r²SCAN predicts that PdReTe4 (space group P-3m1) has a density of states N(E) averaged over approximately E_F ± 0.2 eV of 0.856 states/eV per atom. PET-OMAD-S (machine-learned potential) gives Hf2VCN2 (space group P3m1) a lowest zone-center optical phonon frequency (negative if imaginary) of 105.3 cm⁻¹. r²SCAN gives Tl2As2SnS6 (space group P-3) a calculated bandgap of 1.28 eV. In the lab, Tl2As2SnS6 (P-3) shows a band gap of 1.68 eV (powder, diffuse reflectance). GGA-PBE gives hcp Co ((0001) plane strained biaxially by +1.6%) (remark: without LO-TO splitting) a highest optical phonon frequency at Γ of 231 cm⁻¹. PET-MAD-S 1.6 (machine-learned potential) predicts that BaBF4I (space group F-43m) (using the SrBF4I cell parameters) has a lowest zone-center optical phonon frequency (negative if imaginary) of 65.07 cm⁻¹. GGA-PBE predicts that hcp Al (space group P63/mmc) (started as hcp) has a density of states N(E) averaged over approximately E_F ± 0.2 eV of 0.430 states/eV per atom, a ⟨v_F⟩ of 14.72 10⁵ m/s, a VRH shear modulus G of 19.93 GPa, a VRH-averaged elastic modulus E of 54.93 GPa and an energy relative to the face-centred cubic (fcc) structure of 32.07 meV/atom. Experimentally, Al (Fm-3m) has a Young's modulus of 69 GPa (293 K). Experimentally, Al (fcc, Fm-3m) has a shear modulus of 26 GPa. PET-OMAD-S (machine-learned potential) gives KNaTiO3 (space group C2/c) (under uniaxial strain of +3% in the [010] direction, other dimensions fixed) an E_strained − E_unstrained of 3.579 meV/atom and a uniaxial normal stress (compression negative) of 2.577 GPa. BLYP gives RuCoNiSi6 (space group P3m1) (at p = 4.5 GPa) a density of states N(E) averaged over approximately E_F ± 0.2 eV of 0.341 states/eV per atom.